Calculated properties

Formula; Symmetry; System; Theory; Remark; Result; measured
ZrAuSn2; P4/mmm; -; TM; -; formation energy -0.47 eV per atom; -
2H-molybdenum ditelluride; -; uniaxial [1-100] strain of -1.5%; r²SCAN+rVV10; without LO-TO splitting; highest zone-center phonon 294 cm⁻¹; unstrained MoTe2 (P63/mmc): highest zone-centre phonon = 290 cm⁻¹ (micro-Raman)
AgTi4SiN2; P-6m2; -; HSE06 hybrid DFT; -; formation energy -1.14 eV per atom; -
Ag2Cu3Ir; P-3m1; -; r²SCAN+rVV10; -; formation energy 0.14 eV per atom; -